LuRe4Al8 [I4/mmm], at 4 GPa | PBEsol | theoretical band gap 0.00 eV
tetragonal Sr₂ZrRuO₆ [I4/m, #87], external pressure of 3 GPa | PBE | theoretical band gap 0.00 eV
SnO2 [P6222] | HSEsol | theoretical band gap 3.46 eV [observed: SnO2 (P42/mnm): band gap = 3.6 eV (0 K)]
perovskite-type RbNbO3 [Amm2] | LAK | theoretical band gap 2.74 eV
NaBaZrBiO6 [F-43m], +1.2% biaxial strain in the (001) plane | HSE06@PBE | theoretical band gap 2.63 eV
monoclinic Mg₂SiGeO₆ [Cm, #8], under +3.38% shear between [010] and [100] | HSE06@PBE | theoretical band gap 5.28 eV
trigonal W₂Se₃Te [P3m1, #156] | optB88-vdW | theoretical band gap 0.78 eV
tetragonal HfZrO₄ [P4̄m2, #115], external pressure of 3 GPa | vdW-DF | theoretical band gap 4.16 eV
rhombohedral BaFe₂TiO₆ [R3, #146] | revPBE | theoretical band gap 0.84 eV
BaSrZr2S6 [P-6m2] | PBEsol | theoretical band gap 0.00 eV
orthorhombic LiAgH₂ [Pmn2₁, #31] | HSE06@PBE | theoretical band gap 2.63 eV
bromargyrite (AgBr) | PBEsol+SOC | theoretical band gap 0.41 eV [observed: band gap = 2.68 eV (indirect)]
orthorhombic Si₄GeSn₃ [Cmm2, #35] | rev-vdW-DF2 | theoretical band gap 0.00 eV
trigonal Ge₃N₄ [P31c, #159], -1% uniaxial strain parallel to [0001] | PBE | theoretical band gap 1.97 eV
triclinic GaTaO₄ [P1, #1] | PBEsol | theoretical band gap 4.07 eV [observed: GaTaO4 (P2/c): band gap = 4.61 eV (powder, diffuse reflectance)]
YNbO4 [I-4m2] | HSE06@PBE | theoretical band gap 3.83 eV [observed: YNbO4 (monoclinic fergusonite, C2/c): band gap = 4.55 eV (powder, UV-vis diffuse reflectance)]
GaAlO3 [R3c] | rSCAN | theoretical band gap 4.72 eV [observed: GaAlO3 (alloy, R-3c): band gap = 6.45 eV (film, XPS energy-loss onset)]
Ga2Te3 [Cc] | HSE06@PBE | theoretical band gap 1.20 eV [observed: Ga2Te3 (sphalerite type, F-43m): band gap = 1.1 eV]
trigonal PbSi₇C₈ [P3m1, #156] | AM05 | theoretical band gap 0.16 eV
CaPb3I8, sheet, +0.75% biaxial strain in its plane | PBE | theoretical band gap 2.72 eV
monoclinic Mg₂SnSiN₄ [C2, #5] | r2SCAN | theoretical band gap 2.72 eV
hexagonal HfZrN₂ [P6̄m2, #187] | optB86b-vdW | theoretical band gap 0.00 eV
Cs₂AgInI₆ double perovskite | revTPSS | theoretical band gap 0.00 eV
rhombohedral double perovskite Ba₂BiTaO₆, ε_biax = +2% in the (0001) plane, all other strains zero | PBEsol | theoretical band gap 2.51 eV [observed: Ba2BiTaO6 (R-3): band gap = 3.2 eV (film, 40 nm, optical absorption)]
rhombohedral LaLuAl₂O₆ [R32, #155] | HSE06@PBE | theoretical band gap 7.01 eV
trigonal NbSbBr [P3m1, #156], (0001) biaxial strain, ε = -1% | PBE+D3(BJ) | theoretical band gap 0.00 eV
orthorhombic TaNb₃O₈ [Pmmm, #47], (010) biaxial strain, ε = -1% | PBE | theoretical band gap 0.00 eV
orthorhombic Li₂MnCl₄ [Cmmm, #65] | r²SCAN+rVV10 | theoretical band gap 2.87 eV
monoclinic ScGaAl₂N₄ [Pm, #6], +2.25% [010] uniaxial strain, lateral dimensions fixed | revTPSS | theoretical band gap 2.79 eV
rhombohedral MgS₂ [R3̄m, #166], under +1.5% shear between [0001] and [11̄00] | PBEsol | theoretical band gap 0.94 eV
R-Nb₂O₅, +2% uniaxial strain parallel to [100] | HSE06@PBE | theoretical band gap 4.04 eV [observed: unstrained Nb2O5 (phase not stated): band gap = 3.48 eV]
As, sheet | HSE06@PBE | theoretical band gap 2.23 eV